Calculated properties

[PBE+D3(BJ)] ordered InSe0.5S0.5 in R3m, 2D sheet, 2-layer (remark: doubtful): electron affinity χ = 4.85 eV
[PBE] GeSi5 in P3m1, Sb on the Ge site (site 2 of 2), 1 out of 6: computed largest E_g near the Fermi energy = 0.393 eV, computed gap between the highest occupied and lowest unoccupied levels = 0.000 eV
[PBE] face-centered cubic gold, (001)-oriented surface, 16.3 Å thick film: density of states within about 0.2 eV of the Fermi energy = 0.229 states/eV per atom
[vdW-DF-C09] In2Al5GaAs8 in Imm2: hole conductivity effective mass (directional harmonic mean) = 0.165 m_0
[revTPSS] rocksalt silver monobromide in Fm-3m, neutral interstitial Ag, 32-atom supercell: computed largest E_g near the Fermi energy = 0.498 eV, computed gap between the highest occupied and lowest unoccupied levels = 0.000 eV; vs observed: AgBr (Fm-3m): band gap = 2.69 eV (an indirect gap, at 4.2 K, by optical absorption, on a pure crystal)
[PBE] SnIn in C2/m, (010)-oriented surface, 11.8 Å thick film (remark: doubtful: it includes the strain energy of another functional's geometry): surface energy γ = 0.32 J/m²
[PET-OMat-S (machine-learned potential)] Te5Se7 in P1, neutral vacancy on the Te sublattice (site 2 of 5), 36-atom supercell, Se-rich conditions (remark: doubtful: it relaxed to a cell whose proportions differ from the given one's by over 8%): ΔE_f = 0.64 eV
[LDA] ZrSiC2 in R3m, neutral vacancy on the Si sublattice, 28-atom supercell: net magnetic moment of the simulation cell (spin only) = 0.014 Bohr magnetons, highest spin moment of any atom = 0.002 Bohr magnetons
[HSE06@PBE] CdSb-type zinc monoantimonide, (001)-oriented surface, 8.1 Å thick film: computed minimum direct band gap = 1.178 eV
[PBEsol] GeSi2N4 in Pm, neutral vacancy on the N sublattice (site 5 of 8), 28-atom supercell (remark: doubtful): net magnetic moment of the simulation cell (spin only) = 0.247 Bohr magnetons, highest spin moment of any atom = 0.035 Bohr magnetons
[PBE] ScTiN2 in P4/mmm: theoretical density = 4.790 g/cm³, mean NN distance = 2.184 angstrom, mean Sc–neighbor distance (6 nearest neighbors) = 2.188 angstrom, mean Ti–neighbor distance (6 nearest neighbors) = 2.188 angstrom
[PBE] Mg4PdZn in C2/m, (100)-oriented surface, 5.1 Å thick film: electron work function = 3.53 eV